We ran GGA-PBEsol on epsilon1-copper germanide (+2% (010) biaxial strain) (remark: without LO-TO splitting) and found that its ω_max(Γ) is 225 1/cm.
When Pb3Sn2SeTe4 (R-3m) is calculated with r²SCAN (remark: without LO-TO splitting), the ω_max(Γ) is 136 1/cm.
When Cd3Hg2Zn3S8 (P3m1) (at 4.5 GPa) is calculated with Stillinger-Weber (force field) (remark: without LO-TO splitting), the ω_max(Γ) is 484 1/cm.
When rhombohedral Sb2Te3 (R-3m) (+2.4% shear strain between [11-20] and [0001]) is calculated with BEEF-vdW (remark: without LO-TO splitting), the ω_max(Γ) is 162 1/cm. In experiments on unstrained Sb2Te3 (rhombohedral layered tetradymite type, R-3m), the highest zone-centre phonon is 165.3 cm⁻¹ (single crystal, 300 K, Raman spectroscopy).
When Lu (P63/mmc) (+3% biaxial strain in the (11-20) plane, other dimensions held) is calculated with PET-OMat-S (machine-learned potential) (remark: without LO-TO splitting), the ω_max(Γ) is 103 1/cm.
We ran PET-MAD-S 1.6 (machine-learned potential) on tetragonal PoAlGaO₄ (I4̄m2, #119) (remark: without LO-TO splitting) and found that its ω_max(Γ) is 820 1/cm.
We ran r²SCAN on triclinic MgGa₂Se₃Te (P1, #1) (-0.75% [010] uniaxial strain) (remark: without LO-TO splitting) and found that its ω_max(Γ) is 280 1/cm.
We ran HISS+SOC on L12 TiPt3 (Pm-3m) (remark: without LO-TO splitting) and found that its ω_max(Γ) is 180 1/cm.